First-principles data

Formula & Symmetry & Method & Theoretical energy band gap [eV] & measured \\
\hline
monoclinic Na3BP2 & P21/c & hybrid DFT (HSE06) & 2.66 & - \\
monoclinic Ca2P2S6 & P21/c & DFT (r2SCAN) & 3.52 & - \\
LuGeF7 & P63/m & hybrid DFT (HSE06) & 8.23 & - \\
cubic yttrium monoxide & Fm-3m & DFT (r2SCAN) & 0.00 & - \\
tetragonal copper iron sulfide & I-42d & hybrid DFT (HSE06) & 1.61 & band gap 0.53 eV (chalcopyrite) \\
ilmenite sodium bismuthate & - & G0W0 with spin-orbit coupling & 3.06 & band gap 2.6 eV \\
Li5VSi2O9 & P1 & DD-r2SCANH & 7.91 & - \\
ZnIn2Se4 & P21/m & HSE06+D3 & 1.79 & ZnIn2Se4 (I-4): band gap 1.82 eV \\